Calculated properties

1. Sc4Ge2O in #139: DFT (PBEsol) electronic DOS in a window of about ±0.4 eV centered on the Fermi energy 0.769 states/eV per atom
2. Y-Ni-Sn compound YNiSn in #157, neutral Sn on the Ni site (next to 6 Sn and 3 Y), supercell size: 27 atoms, reference: pure elements: DFT (PBEsol) formation energy E_f 2.2 eV
3. Ti-Pd compound TiPd, film, in (010) orientation,, ~11 Å thick, indexed on the ordered crystal's axes, outermost Pd replaced by Ni: DFT (PBEsol) electronic DOS in a window of about ±0.2 eV centered on the Fermi energy 1.304 states/eV per atom
4. Zr2TiVS8 in P2/m: r2SCAN+D3(BJ) electronic DOS in a window of about ±0.4 eV centered on the Fermi energy 0.261 states/eV per atom, spin polarisation in the vicinity of the Fermi level 70.09 %, largest single-site spin moment (m_max) 1.244 Bohr magnetons
5. Pt-In compound PtIn2 in #140, (101) facet, 4.2-Å-thick slab: hybrid DFT (HSE06) work function φ 4.3 eV
6. Cs2Al2As2O9 in #2: hybrid DFT (HSE06) a 5.067 Å, unit-cell parameter b 7.293 Å, lattice parameter c 8.351 Å
7. ordered CdS0.5Te0.5 in #160, (11-20) facet, 8.7-Å-thick slab: WC (remark: doubtful: it includes the strain energy of another functional's geometry) surface formation energy 0.2 J/m2
8. Sc-Ag-Bi compound Sc6Ag5Bi in #12, Nb incorporated on the Sc sublattice (next to 6 Ag, 2 Bi and 6 Sc), 1 out of 12: r2SCAN+SOC (remark: doubtful: it includes the strain energy of another functional's geometry) energy of substitution 1.7 eV
9. Y4Ni2SnGe4 (yttrium nickel tin germanide) in #2, As incorporated on the Ge sublattice (8-fold site), 1 out of 12: DFT (r2SCAN) electronic DOS in a window of about ±0.4 eV centered on the Fermi energy 0.432 states/eV per atom
10. Cs2UO4 (cesium uranium oxide) in #139, (100) facet, 4.4-Å-thick slab: DFT (r2SCAN) surface formation energy 0.5 J/m2
11. RbLuO2 in P63/mmc: DFT (PBEsol) (remark: doubtful: two programs disagree under PBEsol) electron effective mass 0.37 m0
12. Co-Cu-Ga compound Co5CuGa4 in #123, (101) facet, 11.1-Å-thick slab: DFT (PBEsol) electronic DOS in a window of about ±0.2 eV centered on the Fermi energy 0.798 states/eV per atom, spin polarisation in the vicinity of the Fermi level -40.26 %, largest single-site spin moment (m_max) 1.632 Bohr magnetons
13. Ba-Sr-Ga compound Ba2SrGa in #123, (110) facet, 11.6-Å-thick slab: DFT (PBEsol) surface formation energy 0.4 J/m2
14. Mg-Ga-Al compound Mg3Ga2Al in #72: r2SCAN+SOC electronic DOS in a window of about ±0.4 eV centered on the Fermi energy 0.295 states/eV per atom
15. RbIO3 in #31, (100) facet, 12.6-Å-thick slab: hybrid DFT (HSE06) calculated smallest valence-to-conduction band gap at the same k-point 4.659 eV; vs measured: bulk RbIO3 (R3m): optical gap 4.0 eV (at an unstated temperature)
16. Rb2PdPtO4 in Amm2, (010) surface, 12.1 Å film: DFT (r2SCAN) work function φ 3.7 eV
17. 1T-PdSe2 in P-3m1, sheet, 4 layers: r2SCAN+rVV10 calculated energy gap 0.0 eV; vs measured: PdSe2 (puckered pentagonal layered, Pbca): optical gap 0.9 eV (few layers, film, 5 layers, 300 K, optical absorption)
18. TeO3 in #12, two-dimensional (2D) nanosheet, number of layers: 3: rVV10 ionization potential (IP) 9.2 eV
19. La2ZnN2 (lanthanum zinc nitride) in #139, C incorporated on the N sublattice, 1 out of 10: hybrid DFT (HSE06) (remark: doubtful: the cells may differ in a second way, such as a distortion that only some of them made, so their differences needn't come from the stated change) electronic DOS in a window of about ±0.4 eV centered on the Fermi energy 0.204 states/eV per atom
20. perovskite SrSnO3 in #62, Ag incorporated on the Sr sublattice, 1 out of 8: DFT (r2SCAN) a 5.722 Å, unit-cell parameter b 8.060 Å, lattice parameter c 5.706 Å, average distance from the dopant site to its 8 nearest neighbors 2.726 Å, volume change per atom -0.745 %
21. Rh-Pt compound Rh3Pt in #123, (110) facet, 3.8-Å-thick slab: DFT (r2SCAN) ⟨dNN⟩ 2.581 Å, slab thickness between the outermost nuclei 1.875 Å, minimum interatomic distance 2.531 Å
22. Hf2FeCu in Fm-3m, (110) surface, 6.7 Å film: DFT (PBEsol) surface formation energy 2.0 J/m2
23. Ta2PtAl3 in R-3m, neutral N interstitial, 24-atom cell, from the pure elements: AM05 (remark: doubtful: it includes the strain energy of another functional's geometry) formation energy E_f 0.4 eV
24. pseudobrookite-type Al2TiO5, Mo incorporated on the Ti sublattice, 1 out of 6: PBEsol+SOC net spin magnetisation per cell 1.996 Bohr magnetons, largest single-site spin moment (m_max) 1.507 Bohr magnetons, maximum absolute m_orb over all atomic sites 0.061 Bohr magnetons